DFT-PBEsol gives Ca1 In2 Se4 (Fd-3m) (remark: without LO-TO splitting) a top zone-centre optical mode of 228 cm^-1.
DFT (LDA) predicts that Ag1 Al4 Cu1 Ir2 (C222) has a formation energy of -0.64 eV per atom.
DFT-PBEsol predicts that Cu1 Mg1 O4 V1 (Cmcm) has a formation energy of -2.11 eV per atom.
DSH gives Al2 B2 In1 N5 (Imm2) (uniaxial strain ∥ [001]: -3%) a computed Eg^dir of 4.347 eV.
DFT (r2SCAN) predicts that Ca1 Mg5 Se6 (C2/m) (biaxial ε∥ = -1%, (100) plane) has a distance from calcium to the furthest atom in its first coordination sphere of 2.867 Å and a perpendicular strain ε⊥ along the (100) normal of 0.571 %.
DFT (r2SCAN) gives Ga2 Ir2 Mg1 Y1 (P-3m1) (biaxial ε∥ = -1%, (0001) plane) (remark: without LO-TO splitting) a top zone-centre optical mode of 317 cm^-1.
PET-MAD-S 1.6 (machine-learned potential) gives Mo1 Ru2 Si1 (P4/mmm) a lowest zone-centre optic mode frequency (negative when imaginary) of 130.9 cm^-1.
hybrid DFT (HSE06) gives ordered ScSi0.5Ge0.5 (Pm) a computed bandgap of 0.00 eV.
DFT-PBEsol predicts that N2 Ni1 Y2 (I4/mmm) (remark: without LO-TO splitting) has a top zone-centre optical mode of 629 cm^-1.
hybrid DFT (HSE06) gives MgZnO2 (I41/amd) (at 2.5 GPa) a computed Eg^dir of 4.973 eV. In the lab, MgZnO2 (alloy, P63mc) shows a band gap of 4.5 eV (film).
DFT (r2SCAN) gives Ni2 O4 Pb1 (Fd-3m) a cell volume per atom of 11.7 Å³/atom.
AM05 predicts that Al2 Co1 (P-62m) (remark: doubtful: it includes the strain energy of another functional's geometry) has a formation energy of -0.40 eV per atom.